Calculated properties

crystal & space group & case & functional & result & measured \\
\hline
cubic magnesium stannide & - & - & CHGNet 0.3.0 (machine-learned potential) & volume 26.4 A^3/atom & volume 25.80 Å³/atom (diffraction) \\
TaW4Nb3 & Cmmm & +6.75% shear strain between [001] and [010] & WC & D(E) averaged from about 0.2 eV below to about 0.2 eV above E$_F$ 0.689 states/eV per atom & - \\